{"formula": "cesium aluminate", "sg": "No. 227", "xc": "DFT (r2SCAN)", "atomic volume [Å³ per atom]": 16.8, "experimental value": "volume = 16.60 Å³/atom (diffraction)"}
{"formula": "Ga2SiS", "sg": "No. 122", "xc": "hybrid DFT (HSE06)", "theoretical lowest direct bandgap [eV]": 2.18, "theoretical band gap with SOC [eV]": 2.07, "ρ [g cm⁻³]": 3.82, "E_hull (compound itself excluded from the hull) [meV atom⁻¹]": 60}